First-principles data

BiSbSe3, sheet, +1.2% in-plane biaxial strain by DFT (LDA) (remark: without LO-TO splitting) → top zone-centre optical mode 201 cm-1
trigonal GaInSSe (P3m1, No. 156), (0001) in-plane biaxial strain of +2.4% by PBE0@PBE → theoretical minimum vertical band gap 1.340 eV
rhombohedral ordered Cd0.5Zn0.5S (R3m, No. 160) by DFT-r2SCAN → E − E(P-4m2 ordering) 16.89 meV/atom
trigonal ordered CdSe0.75Te0.25 (P3m1, No. 156), (0001) in-plane biaxial strain of +1.2% by bond-order (force field) → energy relative to the unstrained structure 2.131 meV/atom, half-trace of the in-plane stress tensor (compression negative) 0.978 GPa
orthorhombic TaTiGe4 (F222, No. 22) by DFT-PBEsol → density of states N(E) averaged over approximately EF ± 0.2 eV 0.326 states/eV per atom
PbHfNP, sheet, +3% biaxial strain in its plane by DFT (LDA) (remark: doubtful) → work function 4.80 eV
2H-Si0.5Ge0.5, under uniaxial strain of +2% in the [1-100] direction, other dimensions fixed by HSE06@PBE → theoretical E_gap 0.73 eV [experiment: Si0.5Ge0.5 (alloy, amorphous): optical gap = 1.45 eV (film, hydrogenated a-Si,Ge:H, about 50 at.% Ge, glow discharge, Tauc plot)]
Fe3PtNi8 (Pmmm) by DFT-PBEsol → net magnetization 1.17 μ_B/atom
hexagonal MoSSe (P-6m2, No. 187) by HSE06@PBE → theoretical E_gap 1.15 eV [experiment: MoSSe (Janus 1H monolayer, P3m1): optical gap = 1.75 eV (monolayer, 77 K, photoluminescence)]
SnTiSe4, sheet by rSCAN → density of states N(E) averaged over approximately EF ± 0.2 eV 0.192 states/eV per atom
tetragonal magnesium oxide (P42/mnm, No. 136) by DFT-PBEsol → K0 111 GPa [experiment: MgO (rocksalt, Fm-3m): bulk modulus = 161.6 GPa (single crystal, ultrasonic resonance)]
trigonal HgCd2S2Se (P3m1, No. 156), (0001) in-plane biaxial strain of -0.8% by DFT-HSE06 → theoretical E_gap 0.85 eV
monoclinic CdPbS2O6 (Pm, No. 6), +2% uniaxial deformation along [001] by DFT (LDA) → average volume per atom 12.7 Å^3/atom
ZnWO4 (P2/c), +4.5% shear strain between [100] and [010] by DFT-PBE → mean NN distance 1.887 Å, shortest bond length from Zn to its first coordination sphere 2.046 Å, longest Zn–neighbour distance in the first coordination sphere 2.375 Å
orthorhombic Ni3CoSi8 (Cmmm, No. 65), (001) in-plane biaxial strain of +0.5% by DFT-PBEsol → longest Ni–neighbour distance in the first coordination sphere 2.346 Å, strain perpendicular to the (001) plane -0.338 %
trigonal GaTlSSe (P3m1, No. 156), +2.25% biaxial strain in (0001), no Poisson relaxation by PBE+D3(BJ) (remark: doubtful: the gap is so narrow that the bands may be crossed or inverted) → theoretical minimum vertical band gap 0.258 eV